DFT results

Ge1 La4 Sb1 (P21/m) was studied in LDA, where its density of electronic states g(E) within roughly 0.4 eV on either side of the Fermi level equals 1.104 states/eV per atom.

A (100) thin film of Al1 In1 O3 (with a thickness of about 10 Å, orientation given in the ordered crystal's own axes) was studied in LDA, where its VBM depth below vacuum equals 7.10 eV.

Ru_Ti in NiAs-type titanium monosulphide (on 1 of 18 sublattice sites) was studied in OFR2 (remark: doubtful: it includes the strain energy of another functional's geometry), where its substitutional energy equals 2.85 eV.

Within r2SCAN, Cl3 F1 K2 V1 (Immm) (remark: not the ground state) is found to have a net magnetic moment μ of 0.43 μ_B/atom.

The (110) facet of Ag1 Au1 Sn1 (F-43m) (9.0 Å thin film) was studied in HSE06, where its calculated E_gap equals 0.00 eV.

Within SCAN+rVV10, the (100) facet of Ca1 Rh2 Si2 (I4/mmm) (4.0 Å thin film) (remark: doubtful: it includes the strain energy of another functional's geometry) is found to have a surface energy γ of 1.96 J m-2.

Be1 K4 P2 (R-3m) was studied in r2SCAN, where its volume equals 32.2 Å^3/atom. In experiments on it, the volume is 32.36 Å³/atom (diffraction).

Within PBEsol, a neutral Pt vacancy (site 1 of 3) in TiPt3Si6 (P3m1) (30-atom cell, from the pure elements) is found to have a formation enthalpy of 2.34 eV.

Ca1 Cd1 O7 V2 (C2) was studied in HSE06 (remark: doubtful: two programs disagree under PBEsol), where its directionally averaged hole effective mass (harmonic mean) equals 3.229 m_0.

Fe4 Ni1 Pt3 (P4/mmm) was studied in r2SCAN, where its elastic modulus C13 equals 163.7 GPa, its elastic modulus C33 equals 302.2 GPa, its elastic modulus C44 equals 100.9 GPa, its largest single-site spin moment (m_max) equals 3.258 Bohr magnetons, its Hill-averaged Poisson ratio equals 0.323 and its longitudinal sound speed in the polycrystalline material equals 4.859 km/s.

Within r2SCAN, Co1 Ni2 Pt3 (C2/m) (remark: doubtful: it includes the strain energy of another functional's geometry) is found to have a formation energy from the elements of -0.11 eV atom⁻¹.

The (100) facet of La4 Pt4 Sr1 (I4/m) (9.5 Å thin film) was studied in SevenNet-l3i5 (machine-learned potential), where its surface energy γ equals 0.43 J m-2.

The (001) facet of Nb1 Ni1 O4 (C2/m) (12.2 Å thin film) was studied in HSE03, where its density of electronic states g(E) within roughly 0.2 eV on either side of the Fermi level equals 0.061 states/eV per atom, its spin polarisation in the vicinity of the Fermi level equals 100 % and its largest single-site spin moment (m_max) equals 1.335 Bohr magnetons.

Ga_Pt in Au1 Mg4 Pd1 Pt2 (R-3m) (on 1 of 8 sublattice sites) was studied in r2SCAN-L (remark: doubtful: it includes the strain energy of another functional's geometry), where its substitutional energy equals 1.40 eV.

Within HSE06, Mg4Cd8Hg4AsTe15 (P1) is found to have a calculated widest gap in the density of states around EF of 1.411 eV and a calculated energy of the lowest unoccupied state relative to the highest occupied state of 0.000 eV.

Within HSE12, the (100) surface of Al2S3 (C2/m) (7.4 Å film) is found to have an EA of 4.09 eV.

Within PBEsol, a B atom occupying a Zn lattice site in pyrite-type zinc peroxide (1 out of 8) is found to have a substitutional energy of 0.02 eV.

Within r2SCAN-L, Hf4PdPtNi2Si4 (Pm) is found to have a volume of 17.3 Å^3/atom.

Within r2SCAN, the (11-20) surface of Sc2PBi (P63/mmc) (3.8 Å film) is found to have a surface energy γ of 0.83 J m-2.

Sc_Zn in ZnTe (zinc telluride) (P6422) (on 1 of 12 sublattice sites) was studied in WC (remark: doubtful), where its total spin magnetic moment of the cell equals 0.008 Bohr magnetons and its largest single-site spin moment (m_max) equals 0.004 Bohr magnetons.

The (001) facet of Er1 Ge1 Sn1 (Cmcm) (4.0 Å thin film) was studied in r2SCAN, where its net magnetic moment μ equals 0.91 μ_B/atom.

Au1 Mg1 Pd1 Zn5 (C2/m) was studied in PET-MAD-S 1.6 (machine-learned potential), where its speed of sound (shear waves, polycrystal) equals 1.883 km/s and its elastic Debye temperature θD equals 252.3 K.

Within PBEsol, Zn substituting for Al in Fr2TlAlF6 (Fm-3m) (1 in 4) (remark: doubtful) is found to have a total spin magnetic moment of the cell of 0.250 Bohr magnetons and a largest single-site spin moment (m_max) of 0.028 Bohr magnetons.

Within PBEsol, Nb_Zr in As2 Pd7 Zr1 (I4/mmm) (on 1 of 5 sublattice sites) is found to have a substitutional energy of 1.88 eV.